{"compound": "antifluorite lithium sulfide", "space_group": "Fm-3m, No. 225", "expt.": "volume = 15.62 Å³/atom (diffraction)", "method": "PBEsol", "atomic volume [Å³ per atom]": 15}
{"compound": "Ga6P3Sb2As", "space_group": "C2", "method": "PET-OMAD-S (machine-learned potential)", "atomic volume [Å³ per atom]": 23}
{"compound": "Ta2WS6", "space_group": "Cm, No. 8", "method": "PBE+D3(BJ)", "atomic volume [Å³ per atom]": 18}
{"compound": "Ti3Nb2C2N3", "space_group": "Imm2, No. 44", "method": "PET-OMat-S (machine-learned potential)", "atomic volume [Å³ per atom]": 10}
{"compound": "CaCdCl4", "space_group": "C2/m, No. 12", "method": "PBE+D3", "atomic volume [Å³ per atom]": 26}
{"compound": "ScTaC2", "space_group": "R-3m, No. 166", "method": "PET-MAD-S 1.6 (machine-learned potential)", "atomic volume [Å³ per atom]": 12}
{"compound": "rutile-type tungsten dioxide", "expt.": "WO2 (P21/c): volume = 11.09 Å³/atom (diffraction)", "method": "PET-OMAD-S (machine-learned potential)", "atomic volume [Å³ per atom]": 11}
{"compound": "SnSi3Ge2N8", "space_group": "Pm, No. 6", "method": "MACE-MPA-0+D3(BJ) (machine-learned potential)", "atomic volume [Å³ per atom]": 12}